When orthorhombic Br$_4$MgZn (Cmmm) is calculated with B3LYP, the theoretical smallest direct gap is 3.693 eV. When rhombohedral AlGa$_3$O$_6$ (R3) (biaxially strained by -2% in the (0001) plane) is calculated with PBE, the lattice constant a is 4.896 Å, the lattice constant c is 13.67 Å, the density is 5.831 g/cm³, the mean distance to the nearest neighbour is 1.904 Å, the shortest distance from Al to its first shell of neighbours is 1.876 Å and the longest distance from Al to its first shell of neighbours is 1.970 Å. When trigonal AsGaInN (P3m1) is calculated with r2SCAN+rVV10, the density of states within about 0.2 eV of the Fermi level is 0.089 states/eV per atom. We ran PBEsol on trigonal AlCu$_2$GaO$_4$ (P$\bar{3}$1m) and found that its electron effective mass is 0.57 electron masses. We ran LDA on NbN (P63/mmc) (on the lattice of HfN) and found that its density of states within about 0.2 eV of the Fermi level is 0.314 states/eV per atom. When ordered SnSe0.25S0.25Te0.5 (P2/m, No. 10) (lattice parameters set to Pb4SeSTe2 values) is calculated with MACE-MPA-0 (machine-learned potential), the bulk modulus is 31 GPa. When monoclinic Mo$_3$W (P2/m) (biaxially strained by +3% in the (001) plane) is calculated with EAM (force field), the energy relative to the unstrained cell is 40.88 meV/atom and the mean in-plane stress, positive in tension is 13.45 GPa. When tetragonal CoPdSi$_2$ (P4mm) is calculated with PET-OMat-S (machine-learned potential), the bulk modulus is 172 GPa. When SnWO5 (Pmc21) is calculated with r2SCAN, the electron effective mass is 1.49 electron masses. When GeO2 (P42/mnm) is measured, the volume is 9.23 Å³/atom (diffraction). We ran PBE on β-quartz GeO2 (P6222) and found that its volume is 16.9 Å³ per atom. When tetragonal C$_2$GeSi (P$\bar{4}$m2) (biaxially strained by -1.5% in the (001) plane) is calculated with GLLB-SC, the hole mass (harmonic mean over directions) is 0.438 m_e. We ran r2SCAN on PbCaZrRuO6 (F-43m) and found that its density of states within about 0.2 eV of the Fermi level is 0.259 states/eV per atom, its spin polarisation near the Fermi level is -100 % and its largest spin moment on one atom is 1.461 μB. We ran bond-order (force field) on CdZnTe2 (Cm) (-3% biaxial strain in the (001) plane) and found that its energy relative to the unstrained cell is 11.44 meV/atom and its mean in-plane stress, positive in tension is -2.048 GPa. When HfPd2Te4Se2 (P3m1) is calculated with PBE+D3(BJ), the formation energy is -0.46 eV per atom. We ran revTPSS on tetragonal HfO$_4$Sn (I4$_1$md) (P = 15 GPa) and found that its electron effective mass is 0.33 electron masses. We ran PBEsol on hexagonal MoReS$_4$ (P$\bar{6}$m2) (remark: doubtful: it includes the strain energy of another functional's geometry) and found that its formation energy is -0.66 eV per atom.